DFT results

Task: estimate the GGA-PBEsol result for MnFePd3Ni3 (space group P-4m2, tetragonal) ((100) plane strained biaxially by -2.4%, remaining dimensions unchanged) (remark: doubtful).
Answer: energy relative to the unstrained cell 21.23 meV/atom

Q: What does PET-OMAD-S (machine-learned potential) give for molybdenum mononitride (MoN) (space group P63/mmc, hexagonal) (remark: without LO-TO splitting)?
A: The highest zone-center phonon frequency is 618 cm-1.

Q: What does PBE0+D3(BJ)-ATM give for ordered Na0.75Li0.25I (space group R-3m, rhombohedral)?
A: The calculated band gap is 5.36 eV.

Q: What does r²SCAN give for delafossite copper tantalum nitride (space group R-3m, rhombohedral) (+2.4% biaxial strain parallel to (0001))?
A: The energy relative to the unstrained cell is 17.39 meV/atom and the mean in-plane stress, positive in tension is 9.221 GPa.

Q: What does GGA-PBEsol give for Ba3SnTi2O9 (space group Cmmm, orthorhombic)?
A: The volume is 13.1 Å³/atom.

Q: What does MS2 give for FeCo2 (space group P-3m1, trigonal)?
A: The net magnetic moment is 2.02 μB/atom.

Task: estimate the DFT-LDA result for a 2D form of GeSSe.
Answer: mean in-plane Young's modulus of the sheet 52.22 N/m

Task: estimate the PBE+D3 result for inverse spinel Mg2SnO4 (space group Imma).
Answer: volume 12.1 Å³/atom

Q: What does GGA-PBEsol give for TiCrAlC (space group P3m1, trigonal) (at p = 6 GPa)?
A: The volume is 11.7 Å³/atom.

Task: estimate the GGA-PBE result for Ta2ZnSn (space group Pmmm, orthorhombic) (-0.8% biaxial strain parallel to (001)).
Answer: longest distance from Ta to its first shell of neighbours 3.010 Å and strain normal to the (001) plane 0.480 %

Q: What does GGA-PBEsol give for FeNiTe2 (space group P-3m1) (-3% biaxial strain in the (10-10) plane)?
A: The density of states within about 0.2 eV of the Fermi level is 0.902 states/eV per atom, the mean Fermi velocity is 3.167 10⁵ m/s, the energy relative to the unstrained cell is 22.01 meV/atom and the mean in-plane stress, positive in tension is -7.018 GPa.

Task: estimate the PBE+D3(BJ) result for AlPN2 (space group P3m1, trigonal) (in the unit cell of AlBN2).
Answer: density of states within about 0.4 eV of the Fermi level 0.135 states/eV per atom

Q: What does DFT-LDA give for α-tin(II) oxide ([001] axis strained by +2.4%, remaining dimensions unchanged) (remark: without LO-TO splitting)?
A: The highest zone-center phonon frequency is 470 cm-1.

Q: What does PBE+D3(BJ) give for Bi2S3 (space group R-3m)?
A: The mean electron effective mass is 0.20 m_e.
In experiments on Bi2S3 (Pnma), the electron mass is 0.76 m_e (polycrystal, 3.4e+19 carriers per cm³, 295 K).

Task: estimate the r²SCAN result for ordered Ga0.125Sc0.75In0.125N (space group C2/m, monoclinic).
Answer: calculated smallest direct gap 1.035 eV

Task: estimate the GGA-PBE result for MgGeZn2O4 (space group P-42m) (remark: doubtful).
Answer: mean electron effective mass 0.52 m_e